With DFT-PBEsol, we obtain for CsN3 (P4/mmm) a compression modulus of 18 GPa. Measurements on CsN3 (I4/mcm) find a bulk modulus of 18 GPa (powder, 295 K, synchrotron XRD in a diamond anvil cell). Calculations on Zr2AlN3 (No. 71) with DFT-r2SCAN yield a formation energy per atom of -1.57 eV atom⁻¹. Calculations on Al4SiC4 (P63mc) with GLLB-SC yield a calculated minimum direct energy gap of 3.028 eV. In the lab, it shows a smallest direct gap of 3.2 eV (hexagonal wurtzite-type Al4SiC4, phase modulated spectroscopic ellipsometry). With DFT-HSE06, we obtain for Ti4IrAg (P4/mmm) (at 2 GPa) a mean density of states in a window of roughly ±0.2 eV centred on EF of 0.341 states/eV per atom. With DFT-r2SCAN, we obtain for Hf4AsN2S (P-6m2) (on the lattice of Hf4AuN2S) a mean density of states in a window of roughly ±0.2 eV centred on EF of 0.365 states/eV per atom. Calculations on Nb2Ti2GeSi (No. 99) with MACE-MPA-0 (machine-learned potential) yield a C44 of 84.82 GPa, a polycrystalline Poisson's ratio ν (Hill average) of 0.313, an aggregate compressional wave velocity VP of 6.004 km/s, a shear sound speed (polycrystalline) of 3.135 km/s and a Debye temperature derived from elastic moduli of 415.3 K. With DFT-r2SCAN, we obtain for BaCd3Sn2O8 (No. 6) an orientationally averaged electronic relative permittivity εr,∞ of 4.546 and a long-wavelength index of refraction (isotropic average) of 2.132. With DFT-PBEsol, we obtain for CsGaBr3 (No. 2) a VRH shear modulus G of 2.86 GPa, a polycrystalline Young's modulus (Hill) of 7.61 GPa, a maximum phonon frequency at Γ (simulation cell) of 301.4 1/cm, a polycrystalline Poisson's ratio ν (Hill average) of 0.330, an aggregate compressional wave velocity VP of 1.720 km/s and a shear sound speed (polycrystalline) of 0.867 km/s. With DFT-PBEsol, we obtain for Rb2SeCl6 (No. 225) an atomic volume of 27.5 Å^3/atom. Measurements on it find a volume of 27.59 Å³/atom (diffraction). Calculations on Rb2PdS2 (No. 71) with r²SCAN+D3(BJ) (remark: doubtful) yield a hole conductivity effective mass (directional harmonic mean) of 1.557 mₑ. With DFT-HSE06, we obtain for Cr2Sn (No. 139) a lowest optical-branch frequency at the BZ center (negative for an imaginary mode) of 182.1 1/cm. With DFT-r2SCAN, we obtain for SrS3 (No. 113) a hole conductivity effective mass (directional harmonic mean) of 1.360 mₑ. Calculations on Cu2HgGeSe2Te2 (No. 42) with DFT-r2SCAN yield a mean density of states in a window of roughly ±0.2 eV centred on EF of 0.076 states/eV per atom. With optPBE-vdW, we obtain for Hf2V3Mn (R-3m) a formation energy per atom of -0.15 eV atom⁻¹. Calculations on Hf2V3Co (No. 166) with optPBE-vdW yield a lowest optical-branch frequency at the BZ center (negative for an imaginary mode) of 100.2 1/cm. With DFT-r2SCAN, we obtain for WAu3 (P63/mmc) a D_calc of 18.90 g/cc, an average nearest-neighbour interatomic distance of 2.802 Å, a cell parameter a of 5.895 Å, a c of 4.525 Å and an average of the 12 shortest interatomic distances from the Au site of 2.894 Å. Calculations on Sr2SH2 (No. 139) with B1WC yield a calculated minimum direct energy gap of 3.706 eV. Calculations on ZnSe ((110)-plane biaxial strain: +2%) with DFT-PBEsol yield an atomic volume of 23.0 Å^3/atom. In the lab, unstrained ZnSe (F-43m) shows a volume of 22.55 Å³/atom (diffraction). Calculations on SrAg5 (No. 216) (at 1.5 GPa) with DFT (LDA) (remark: without LO-TO splitting) yield a maximum zone-center phonon frequency (no LO-TO splitting) of 271 1/cm. With WC, we obtain for WC-type ZrTe (ε = +1.5% along [11-20], all other strain components zero) (remark: without LO-TO splitting) a maximum zone-center phonon frequency (no LO-TO splitting) of 202 1/cm. Calculations on AlN (No. 136) ((110)-plane biaxial strain: +2%) with DFT-r2SCAN yield a cell parameter a of 5.306 Å, a c of 3.160 Å, a D_calc of 3.062 g/cc, an average nearest-neighbour interatomic distance of 1.885 Å, a shortest N–neighbor distance in the first coordination shell of 1.876 Å and a maximum first-shell bond length around nitrogen of 1.928 Å. In experiments on unstrained AlN (hexagonal, P63mc), the density is 3.255 g/cm³ (298 K). With PET-OMAD-S (machine-learned potential), we obtain for WAlO4 (No. 65) ((001)-plane biaxial strain: -2%) (remark: without LO-TO splitting) a maximum zone-center phonon frequency (no LO-TO splitting) of 914 1/cm. With DFT-HSE06, we obtain for Mg3VO4 (No. 65) (remark: not the ground state) a magnetic moment per atom of 0.38 μB/atom. Calculations on PNO2F6 (No. 65) (at 0.5 GPa) with SevenNet-0+D3(BJ) (machine-learned potential) (remark: without LO-TO splitting) yield a maximum zone-center phonon frequency (no LO-TO splitting) of 2470 1/cm.